Calculated properties

GGA-PBE run on ordered SnSe1.75S0.25 [R3m] finished: electron band mass = 0.35 m₀
DFT-LDA run on ordered Mg0.5Zn0.5O [Cmmm] finished: cell parameter a = 7.657 Å, b-axis lattice constant = 7.707 Å, unit-cell parameter c = 3.246 Å, volumetric mass density = 4.219 g/cm^3, average nearest-neighbor distance = 1.927 Å, minimum interatomic distance = 1.921 Å
PET-OMat-S (machine-learned potential) run on ordered ZnTe0.25Se0.75 [P-43m], neutral selenium-on-tellurium antisite defect (SeTe), 32 atoms per supercell, pure elements as reference finished: defect formation enthalpy ΔH_f = -0.57 eV
GGA-PBEsol run on Ag (silver) finished: near-Fermi-level density of states (DOS, window half-width ≈ 0.4 eV) = 0.277 states/eV per atom, ħω_p (directional average) = 9.228 eV, direction-averaged resistivity scaling figure of merit (ρ_0λ) = 8.322 10⁻¹⁶ Ω m²; vs lab value: plasma energy 9.01 eV (Drude fit by eye to infrared optical constants)
r²SCAN+rVV10 run on SnPtSe4 [P2/m], isolated sheet, N = 2 layers finished: average nearest-neighbor distance = 2.552 Å, height difference Δz between the highest and lowest atoms = 8.831 Å, mean interlayer distance = 5.825 Å
DFT-LDA run on PbNiI4 [C2/m], isolated sheet, 1 monolayer finished: net spin moment = 0.33 Bohr magnetons per atom
PET-OMat-S (machine-learned potential) run on AuAg3 [R-3m] finished: E_form = -0.03 eV atom⁻¹
optB88-vdW run on (100)-oriented CoNiAl2 surface [P2_1], d_slab = 13.7 Å (remark: doubtful: it includes the strain energy of another functional's geometry) finished: γ_surf = 1.98 J/m²
DFT-LDA run on CdBiS2Br [C2/m], arsenic dopant on a sulfur site (AsS) (4-fold site), 1 of 12 replaced finished: calculated widest gap in the density of states around E_F = 1.102 eV, calculated highest occupied to lowest unoccupied eigenvalue gap = 0.000 eV
GGA-PBEsol run on GdYGe2 [Amm2], (010) surface, 4.3 Å film finished: average nearest-neighbor distance = 2.731 Å, separation of the film's two opposite outermost atomic planes = 3.708 Å, minimum interatomic distance = 2.562 Å
r2SCAN meta-GGA run on Ta2O5 [Cmmm], (010) surface, 19.5 Å film finished: γ_surf = 0.79 J/m²
optB88-vdW run on La2PI2 [P-3m1], isolated sheet, N = 2 layers finished: calculated band gap = 0.00 eV
HSE06@PBE run on WMo3Se8 [P-6m2], neutral Se interstitial, 36-atom cell finished: calculated widest gap in the density of states around E_F = 0.915 eV, calculated highest occupied to lowest unoccupied eigenvalue gap = 0.915 eV
GGA-PBE run on ordered Ga0.5Al0.5N [P3m1], magnesium dopant on an aluminum site (MgAl) (site 1 of 2), 1 of 8 replaced finished: cell parameter a = 3.184 Å, unit-cell parameter c = 10.33 Å, ⟨d⟩ from the doped site to its 4 NNs = 2.047 Å, change in cell volume per atom = 1.293 %
r²SCAN+rVV10 run on 2H-molybdenum ditelluride [P6_3/mmc] finished: atomic volume = 25.8 A^3/atom; vs lab value: volume 24.96 Å³/atom (diffraction)
SevenNet-0 (machine-learned potential) run on (11-20)-oriented ordered Mg0.5Cd0.5Se surface [R-3m], d_slab = 3.9 Å finished: γ_surf = 0.29 J/m²
GGA-PBEsol run on Zr4PtZn, (100) film, about 11 Å thick ({001} on the underlying tetragonal axes), with Hf for the outermost Zr finished: calculated band gap = 0.00 eV
r2SCAN meta-GGA run on Ir2P (diiridium phosphide) [Fm-3m], (111) surface, d_slab = 16.1 Å (remark: doubtful) finished: near-Fermi-level density of states (DOS, window half-width ≈ 0.2 eV) = 0.322 states/eV per atom
r2SCAN meta-GGA run on NiSi (nickel monosilicide), (001)-oriented film, ~11 Å thick finished: work function = 4.48 eV
DFT-LDA run on In5GaSe6 [Cm], sheet, 2 layers finished: calculated band gap = 0.94 eV
GGA-PBE run on ZnO (zinc oxide), (10-10) surface, d_slab = 5.6 Å finished: EA = 4.47 eV; vs lab value: electron affinity 4.6 eV (single crystal, (10-10) face, sputtered and annealed, extrapolated to time zero after annealing, ARUPS)
PET-MAD-S 1.6 (machine-learned potential) run on Zr2TiN3 [P-3m1] finished: atomic volume = 11.3 A^3/atom
GGA-PBEsol run on (11-20)-oriented CaCdGeP2 surface [P6_3mc], d_slab = 4.0 Å finished: EA = 3.87 eV
r2SCAN meta-GGA run on Zr3Si [P4_2/n] finished: atomic volume = 20.7 A^3/atom